According to PET-OMat-S (machine-learned potential), In<sub>2</sub>NSb (space group R3m, no. 160) has a V/N of 23.4 A^3/atom.
According to PET-OMat-S (machine-learned potential), TiZn<sub>2</sub> (space group Fd-3m, no. 227) (Fd-3m input geometry) has a V/N of 15.2 A^3/atom. Experimentally, TiZn2 (P63/mmc) has a volume of 15.19 Å³/atom (diffraction).
At the SevenNet-l3i5 (machine-learned potential) level, MgHgO<sub>2</sub> (space group P3m1, no. 156) shows a V/N of 15.3 A^3/atom.
At the GGA-PBE level, inverse spinel Co<sub>2</sub>SnO<sub>4</sub> (space group Imma, no. 74) (remark: not the ground state) shows a V/N of 11.9 A^3/atom.
At the PET-OMat-S (machine-learned potential) level, HfRhGe (space group P-62m) (-1.5% biaxial strain in the (10-10) plane) shows a V/N of 16.4 A^3/atom.
At the GGA-PBE level, rock-salt neodymium monosulfide (biaxially strained by +1% in the (001) plane) shows a V/N of 24.6 A^3/atom. Measurements on unstrained NdS (Fm-3m) find a volume of 23.16 Å³/atom (diffraction).
At the AM05 level, calcite-type TiBO3 (space group R-3c) shows a V/N of 9.2 A^3/atom. Experiment gives it a volume of 9.42 Å³/atom (diffraction).
At the PET-OMat-S (machine-learned potential) level, Fe2Co2PtNi7 (space group Pmm2) (+3% biaxial strain in the (001) plane) shows a V/N of 11.6 A^3/atom.
According to PBE+D3(BJ), SnS<sub>2</sub> (tin(IV) sulfide) (space group Fd-3m, no. 227) has a V/N of 23.1 A^3/atom.
According to optB88-vdW, CsAlSeTe (space group Fmmm) (+1.5% uniaxial strain along [010]) has a V/N of 34.8 A^3/atom.
At the MACE-MPA-0 (machine-learned potential) level, SrPbTi<sub>2</sub>O<sub>6</sub> (space group I4mm, no. 107) shows a V/N of 12.7 A^3/atom.
According to rev-vdW-DF2, α′-FeCo has a V/N of 11.2 A^3/atom. As measured, FeCo (Pm-3m) has a volume of 11.66 Å³/atom (diffraction).
According to PET-OMAD-S (machine-learned potential), Ba<sub>2</sub>CaWO<sub>6</sub> (barium calcium tungstate) (space group I4/m, no. 87) (biaxially strained by -1.2% in the (110) plane) has a V/N of 14.4 A^3/atom. Measurements on unstrained Ba2CaWO6 (I4/m) find a volume of 14.81 Å³/atom (diffraction).
According to MACE-MPA-0 (machine-learned potential), Hf<sub>4</sub>WC<sub>5</sub> (space group R-3m, no. 166) has a V/N of 12.1 A^3/atom.
At the TPSS level, marcasite-type ruthenium ditelluride shows a V/N of 23.2 A^3/atom. As measured, it has a volume of 22.66 Å³/atom (diffraction).
At the SevenNet-l3i5 (machine-learned potential) level, MnFe<sub>2</sub>Pt<sub>4</sub>Ni<sub>5</sub> (space group Pmm2, no. 25) (biaxially strained by +1% in the (100) plane) shows a V/N of 13.0 A^3/atom.